Calculated properties

* Sr2SbH (P4/mmm, tetragonal), cell parameters taken from Sr2SbF: GGA-PBEsol (remark: without LO-TO splitting) top zone-centre optical mode 732 cm^-1
* cubic zirconium oxide sulfide: PET-MAD-S 1.6 (machine-learned potential) (remark: without LO-TO splitting) top zone-centre optical mode 576 cm^-1
* YLuSi2O7 (C2, monoclinic): SevenNet-0 (machine-learned potential) (remark: without LO-TO splitting) top zone-centre optical mode 1050 cm^-1
* Pb2ZrHfO6 (P4mm, tetragonal): GGA-PBEsol (remark: without LO-TO splitting) top zone-centre optical mode 787 cm^-1
* 4H-Ge (P63/mmc): GFN1-xTB (tight binding) (remark: without LO-TO splitting) top zone-centre optical mode 231 cm^-1; vs lab value: Ge (diamond, Fd-3m): highest zone-centre phonon 300.7 cm⁻¹ (single crystal, 298 K, Raman scattering)
* bismuth monotelluride (BiTe) (Fm-3m, cubic): GGA-PBEsol (remark: without LO-TO splitting) top zone-centre optical mode 104 cm^-1; vs lab value: BiTe (P-3m1): highest zone-centre phonon 128 cm⁻¹ (film, Raman at room temperature)
* GeSi2 (Imm2), +0.8% biaxial strain in the (001) plane: LDA (remark: without LO-TO splitting) top zone-centre optical mode 484 cm^-1
* GaB7N4P4 (Pmm2, orthorhombic): PET-MAD-S 1.6+D3(BJ) (machine-learned potential) (remark: without LO-TO splitting) top zone-centre optical mode 1305 cm^-1
* zinc silicon nitride (ZnSiN2) (P3m1, trigonal): GGA-PBE (remark: without LO-TO splitting) top zone-centre optical mode 985 cm^-1
* dhcp gold: MACE-MPA-0 (machine-learned potential) (remark: without LO-TO splitting) top zone-centre optical mode 131 cm^-1
* ordered In0.5Ga0.5S (P3m1, trigonal): PET-OMAD-S+D3(BJ) (machine-learned potential) (remark: without LO-TO splitting) top zone-centre optical mode 338 cm^-1
* Li7NbAs4 (C2/c): PET-OMat-S+D3(BJ) (machine-learned potential) (remark: without LO-TO splitting) top zone-centre optical mode 438 cm^-1
* LaYAl2O6 (P4/mmm): SevenNet-l3i5 (machine-learned potential) (remark: without LO-TO splitting) top zone-centre optical mode 751 cm^-1
* AgBiO2 (R-3m), +1.5% biaxial strain in the (0001) plane: PBE+D3(BJ) (remark: without LO-TO splitting) top zone-centre optical mode 535 cm^-1
* NbV (Cmmm, orthorhombic): GGA-PBE (remark: without LO-TO splitting) top zone-centre optical mode 226 cm^-1
* MoSiC2 (P63mc, hexagonal), (0001) in-plane biaxial strain of -2%: GGA-PBE (remark: without LO-TO splitting) top zone-centre optical mode 810 cm^-1
* InSe, sheet, +2% biaxial strain in its plane: r²SCAN (remark: without LO-TO splitting) top zone-centre optical mode 221 cm^-1
* H2MnO2, sheet, +1% biaxial strain in its plane: MACE-MPA-0 (machine-learned potential) (remark: without LO-TO splitting) top zone-centre optical mode 3720 cm^-1
* Mg2LaTe3F (P-6m2, hexagonal), (0001) in-plane biaxial strain of +2.4%: GGA-PBEsol (remark: without LO-TO splitting) top zone-centre optical mode 273 cm^-1
* hexagonal cadmium(II) selenide, uniaxial strain ε = -0.5% along [0001]: PBEsol+D3(BJ) (remark: without LO-TO splitting) top zone-centre optical mode 202 cm^-1
* ordered AlP0.75Sb0.25 (Cm, monoclinic): GFN1-xTB (tight binding) (remark: without LO-TO splitting) top zone-centre optical mode 421 cm^-1
* ordered Ta0.5Nb0.5C (P4/mmm, tetragonal), +1.5% uniaxial deformation along [110], cell otherwise fixed: WC (remark: without LO-TO splitting) top zone-centre optical mode 620 cm^-1
* LaTiO2Se (P4/mmm, tetragonal): MACE-MPA-0 (machine-learned potential) (remark: without LO-TO splitting) top zone-centre optical mode 348 cm^-1
* stannite-type AZTS, +5.4% shear deformation between [110] and [001]: SevenNet-l3i5+D3(BJ) (machine-learned potential) (remark: without LO-TO splitting) top zone-centre optical mode 324 cm^-1